rVV10 run on SnTi2Se6 (R-3) finished: incompressibility = 38 GPa
DFT (PBEsol) run on Al5P2Sb2As (P1) (remark: doubtful) finished: electron effective mass m* = 0.32 m_0
r2SCAN meta-GGA run on Pt3CuAl2 (P4/mmm), at the lattice parameters of Rh3CuAl2 finished: DOS near E_F (about ±0.2 eV) = 0.351 states/eV per atom, unscreened plasma energy averaged over polarisation directions = 6.878 eV, ω_p (basal plane) = 6.912 eV, intraband plasma energy for polarisation parallel to the c axis = 6.810 eV, product of resistivity and electron mean free path, averaged over directions = 8.754 10⁻¹⁶ Ω m², ρλ perpendicular to the c-axis = 8.557 10⁻¹⁶ Ω m²
HSE06 hybrid DFT run on Sc3In2Al2N7 (R-3m), (0001) in-plane biaxial strain of -2% finished: unit-cell parameter a = 3.057 Å, lattice parameter c = 54.02 Å, crystal density = 5.886 g/cm³, average nearest-neighbour interatomic distance = 2.162 Å, d_min(In–first shell) = 2.247 Å, distance from In to its farthest first-shell neighbor = 2.273 Å
MACE-MPA-0 (machine-learned potential) run on Li2BaCaP2 (P-3m1) finished: average volume per atom = 22.1 Å^3/atom
HSE06 hybrid DFT run on BeZn3Se4 (P-43m) (remark: doubtful: it includes the strain energy of another functional's geometry) finished: ZnSe–BeSe mixing energy (F-43m endmembers as reference) = 19.05 meV atom⁻¹
HSE06 hybrid DFT run on ScAgCuIn (F-43m), (001) in-plane biaxial strain of -1% (remark: without LO-TO splitting) finished: top zone-centre optical mode = 216 cm^-1
r2SCAN+SOC run on RuPb2 (I4/mcm) finished: average volume per atom = 21.7 Å^3/atom
r2SCAN meta-GGA run on Ba2AlNbO6 (Fm-3m), at 1.5 GPa finished: average volume per atom = 12.6 Å^3/atom
r2SCAN+D4 run on SrBeSbH (P3m1) (remark: without LO-TO splitting) finished: top zone-centre optical mode = 1510 cm^-1
MS2 run on Li3YSb2 (P-3m1) finished: average volume per atom = 20.8 Å^3/atom
PBEsol+DMFT run on WC-type MoN (P-6m2) finished: largest persistent d-electron local moment in the paramagnet = 0.079 Bohr magnetons, max. d-shell μ_inst = 1.696 Bohr magnetons, quasiparticle mass renormalization = 1.111
r2SCAN meta-GGA run on Ta2AuMg (P4/mmm), at the lattice parameters of Ta2AuAl finished: average nearest-neighbour interatomic distance = 2.860 Å, average distance from the Mg site to its 12 nearest neighbors = 2.886 Å
r2SCAN meta-GGA run on Au3VTe4 (P-43m), on the lattice of Ag3VTe4 (remark: without LO-TO splitting) finished: top zone-centre optical mode = 246 cm^-1
AM05 run on Sc2NiZn (P4/mmm) (remark: doubtful) finished: ⟨v_F⟩ = 4.194 10⁵ m/s
rev-vdW-DF2 run on AsSeCl (P3m1) finished: incompressibility = 31 GPa
r2SCAN meta-GGA run on Ta2NbRu6Pt3 (C2/m) finished: DOS near E_F (about ±0.4 eV) = 0.680 states/eV per atom
DFT (PBEsol) run on MgPd2Au (C2/m) finished: calculated energy gap = 0.00 eV
r2SCAN meta-GGA run on Sc2Au2CuZnAl2 (P-4m2) (remark: doubtful: the k-mesh, or the interpolation on it, may be too coarse) finished: unit-cell parameter a = 4.513 Å, lattice parameter c = 6.468 Å
vdW-DF-cx run on La2RhGa (Amm2) (remark: doubtful: it includes the strain energy of another functional's geometry) finished: heat of formation = -0.64 eV/atom
RS-DDH run on Na2ScPS4 (P2/m) finished: calculated lowest direct bandgap = 2.170 eV
DFT (PBEsol) run on EuMoCoP2 (I-4m2), at the lattice parameters of EuFeCoP2 finished: lowest q = 0 optical phonon frequency ν_opt (minus sign if imaginary) = 131.4 cm^-1
WC run on CaCuN (P4_2/mmc) finished: calculated lowest direct bandgap = 0.283 eV
DFT (PBEsol) run on NbPt2Zn3 (P4/mmm) finished: single-crystal elastic constant C33 = 202.2 GPa, single-crystal elastic constant C44 = 109.7 GPa, unscreened plasma energy averaged over polarisation directions = 4.951 eV, ω_p (basal plane) = 5.113 eV, intraband plasma energy for polarisation parallel to the c axis = 4.611 eV, product of resistivity and electron mean free path, averaged over directions = 14.76 10⁻¹⁶ Ω m²
rev-vdW-DF2 run on HfZr2S2Se4 (P3m1), under 6 GPa pressure finished: calculated energy gap = 0.00 eV
DFT-LDA run on vanadium (Im-3m) finished: incompressibility = 211 GPa; vs observed: bulk modulus 155 GPa (bcc)
optB88-vdW run on Pb4SSe2Te (R3m) (remark: doubtful: it includes the strain energy of another functional's geometry) finished: heat of formation = -0.59 eV/atom
r2SCAN meta-GGA run on B19 VPt (Pmma), -0.8% uniaxial strain along [010] finished: DOS near E_F (about ±0.2 eV) = 0.961 states/eV per atom, ⟨v_F⟩ = 3.299 10⁵ m/s, energy relative to the unstrained structure = 1.532 meV atom⁻¹, uniaxial stress σ (positive in tension) = -4.179 GPa
DD-r2SCANH run on MgCdZnSe3 (P1) finished: calculated energy gap = 3.08 eV
vdW-DF2 run on Ba2Ta2O7 (Imma), [001]–[010] shear strain: +3.6% finished: energy relative to the unstrained structure = 5.626 meV atom⁻¹, shear stress = 3.164 GPa
r2SCAN meta-GGA run on cubic zirconium nitride, (111) in-plane biaxial strain of +1.5% finished: average volume per atom = 12.3 Å^3/atom; vs observed: unstrained ZrN (Fm-3m): volume 11.99 Å³/atom (diffraction)
r2SCAN meta-GGA run on Mg2AgGaTe4 (I-42m) finished: electron effective mass m* = 0.17 m_0